Simulation summary

Calculations on D022-TiNi3 with DFT (r2SCAN) yield a theoretical band gap of 0.00 eV.
Calculations on PtPdSi2 (space group P21/m) (+3.6% biaxial strain in the (010) plane) with DFT (LDA) yield a theoretical band gap of 0.00 eV.
Calculations on CsCl-type VRu with DFT (LDA) yield a theoretical band gap of 0.00 eV. In experiments on VRu (Pm-3m), the band gap is 0 eV (CsCl type, a metal, no gap).
With vdW-DF2, we obtain for RuSb (space group Pnma) (+1.6% biaxial strain in the (010) plane) a theoretical band gap of 0.00 eV. In experiments on unstrained RuSb (Pnma), the band gap is 0 eV (a metal, no gap).
Calculations on Co4AgAl5 (space group P4/mmm) with HSE03 yield a theoretical band gap of 0.00 eV.
With r2SCAN+SOC, we obtain for Mg3Cu4Al (space group I4/mmm) a theoretical band gap of 0.00 eV.
With DFT (r2SCAN), we obtain for Ru3OsTe4Se4 (space group C2/m) (-0.75% uniaxial strain along [100]) a theoretical band gap of 0.17 eV.
Calculations on Sr8SnPbO12 (space group R-3) (+2% uniaxial strain along [11-20], other dimensions held) with hybrid DFT (HSE06) yield a theoretical band gap of 3.65 eV.
Calculations on TeS (space group P1) (at 1 GPa) with BLYP yield a theoretical band gap of 0.56 eV.
Calculations on C16H11IO (space group P1) (at 1 GPa) with r2SCAN+D3(BJ) yield a theoretical band gap of 2.14 eV.
Calculations on Ti5Cu4Al (space group P4/mmm) with DFT (r2SCAN) yield a theoretical band gap of 0.00 eV.
With hybrid DFT (HSE06), we obtain for HgPbMn2Te4 (space group C2/m) a theoretical band gap of 0.00 eV.